DFT results

BaNi2P2(100) surface in I4/mmm, 5.9 Å thick
functional: vdW-DF-C09
work function: 3.00 eV

C54 TiSi2(100) surface in Fddd, 8.4 Å thick
functional: PBE
mean distance to the nearest neighbour: 2.486 Å
distance between the film's outermost nuclei: 7.152 Å
shortest distance between two atoms: 2.418 Å

LuTlAsCl in R3m
functional: PBE+D3(BJ)
theoretical smallest direct gap: 2.324 eV

WMoAl10 in P312, Al-site Zn (site 4 of 5), site fraction 1/40
functional: PBEsol
substitution energy: 0.37 eV

hcp Ru(0001) surface, 8.6 Å thick
functional: LDA
work function: 5.41 eV
measured: work function 5.51 eV ((0001) face)

Mg6S5Se in P3m1, Sb substituting for Se, 1 in 4
functional: HSEsol
theoretical widest gap near the Fermi level: 1.452 eV
theoretical gap between filled and empty levels: 0.000 eV

β-Sn(110) surface in I4_1/amd, 10.3 Å thick
functional: MACE-MPA-0 (machine-learned potential)
surface energy: 0.46 J/m2
measured: Sn (I41/amd): mean surface energy 0.68 J/m² (at the melting point)

beta-Si3N4(0001) surface, 7.3 Å thick
functional: PW91
ionization energy: 5.84 eV

Al2PAs in R3m
functional: LDA
hole mass (harmonic mean over directions): 0.270 m_e

body-centered cubic Au(111) surface, 8.4 Å thick
functional: PBE+D3
remark: doubtful: it includes the strain energy of another functional's geometry
surface energy: 1.64 J/m2
measured: Au (Fm-3m): mean surface energy 1.4 J/m² (solid-vapor)

Cs2SnCl6 in I4/mmm
functional: r2SCAN
lattice constant a: 7.413 Å
lattice constant c: 10.48 Å
density: 3.444 g/cm³
mean distance to the nearest neighbour: 2.733 Å
mean distance from Cs to its 12 nearest neighbours: 3.710 Å

CoNi3(0001) surface in P6_3/mmc, 6.0 Å thick
functional: LDA
remark: doubtful: it includes the strain energy of another functional's geometry
surface energy: 2.79 J/m2

TlPbI3 in Cmcm
functional: PBEsol
volume: 39.7 Å³/atom
measured: volume 40.81 Å³/atom (diffraction)

GeSi5 in I-4m2, (100) surface, 7.8 Å film, hydrogen-capped
functional: RPBE
theoretical smallest direct gap: 1.243 eV

Bi2InSbS2Te4, neutral Bi on the S site (next to 3 Bi, 2 In and 1 Sb) in a sheet, 20-atom host supercell
functional: PBEsol
remark: doubtful: the moment doesn't fit the electron count, so bands are partly filled on this k-mesh
net spin moment of the cell: 0.776 μB
largest spin moment on one atom: 0.100 μB

BaSrHfZrO6 in I-4, Nb substituting for Zr, 1 in 4
functional: PBE
lattice constant a: 5.857 Å
lattice constant c: 8.386 Å
mean distance from the doped site to its 6 nearest neighbours: 2.056 Å
change in volume per atom: -0.732 %